With HSE06 hybrid DFT, we obtain for zinc-blende SiGe a me* of 0.26 m_0.
With r2SCAN meta-GGA, we obtain for Ba5TaSb3O15 in P3m1 (on the lattice of Sr5TaSb3O15) a me* of 0.48 m_0.
Calculations on epsilon-In2S3 (uniaxial strain ∥ [0001]: +0.75%) with DFT-LDA (remark: doubtful: the gap is so narrow that the bands may be inverted) yield a me* of 0.06 m_0.
Calculations on InCs2Cl5 in P4/mmm with r2SCAN meta-GGA yield a me* of 0.65 m_0.
Calculations on Pb2CdS3 in Immm with LAK (remark: doubtful) yield a me* of 0.28 m_0.
With WC, we obtain for rock-salt RbF in Fm-3m (+2% uniaxial strain along [001]) a me* of 0.47 m_0.
Calculations on C2Cl4N3P in Cmcm with DFT-LDA yield a me* of 5.28 m_0.
Calculations on Cs2GeCl5Br in I4mm (uniaxially strained by +3% along [001], zero transverse strain) with HSE06 hybrid DFT yield a me* of 0.69 m_0.
Calculations on BiLi9Sb2 in Immm ((001) in-plane biaxial strain of +1.5%) with r2SCAN meta-GGA (remark: doubtful) yield a me* of 0.35 m_0.
With r2SCAN meta-GGA, we obtain for He in Fm-3m a me* of 1.11 m_0.
Calculations on PdBaSe2O6 in C2/c with mBJ (remark: doubtful) yield a me* of 2.93 m_0.
With rVV10, we obtain for C12H16HgN2S8 in C2/m a me* of 1.44 m_0.
Calculations on GaInP2 in P3m1 ((0001) in-plane biaxial strain of +1.5%) with DFT (PBEsol) yield a me* of 0.16 m_0. Experimentally, GaInP2 (alloy, F-43m) has an electron mass of 0.092 m_e (film, optically detected cyclotron resonance).
Calculations on SnRaLiNaTe4 in I-4 with mBJ yield a me* of 0.51 m_0.
With HSE06 hybrid DFT, we obtain for weberite-type NbLa3O7 in Pnma (+2.4% equibiaxial strain in (100), other strain components zero) (remark: doubtful) a me* of 1.49 m_0.
Calculations on ZrSrBaS4 in P2_1/m with DFT (PBEsol) yield a me* of 0.65 m_0.